Calculated properties

[PBEsol, at 300 K with vibrations] CdAl2S4 [Imma]: V(300 K) from PBEsol including phonons = 23.71 Å^3/atom [lab value: CdAl2S4 (I-4): volume 22.82 Å³/atom (diffraction)]
[PBEsol, at 300 K with vibrations] Tb4PtGa12 [Im-3m]: V(300 K) from PBEsol including phonons = 18.39 Å^3/atom
[PBEsol, at 300 K with vibrations] NiZn2 [Cmcm, orthorhombic]: V(300 K) from PBEsol including phonons = 12.32 Å^3/atom
[PBEsol, at 300 K with vibrations] Ca2Al3O6 [I-43m, cubic]: V(300 K) from PBEsol including phonons = 16.62 Å^3/atom
[PBEsol, at 300 K with vibrations] NbBO4 [I41/amd]: V(300 K) from PBEsol including phonons = 8.91 Å^3/atom [lab value: volume 8.81 Å³/atom (diffraction)]
[PBEsol, at 300 K with vibrations] Mg4B6O13 [I-43m, cubic]: V(300 K) from PBEsol including phonons = 9.25 Å^3/atom
[PBEsol, at 300 K with vibrations] Y4Cr2NbSbO14 [C2]: V(300 K) from PBEsol including phonons = 12.00 Å^3/atom
[PBEsol, at 300 K with vibrations] Rb2Ba2Mg7Ga4F24 [Fd-3m]: V(300 K) from PBEsol including phonons = 14.02 Å^3/atom
[PBEsol, at 300 K with vibrations] cubic Laves phase LuCo2 [Fd-3m, cubic]: V(300 K) from PBEsol including phonons = 14.14 Å^3/atom [lab value: volume 15.06 Å³/atom (diffraction)]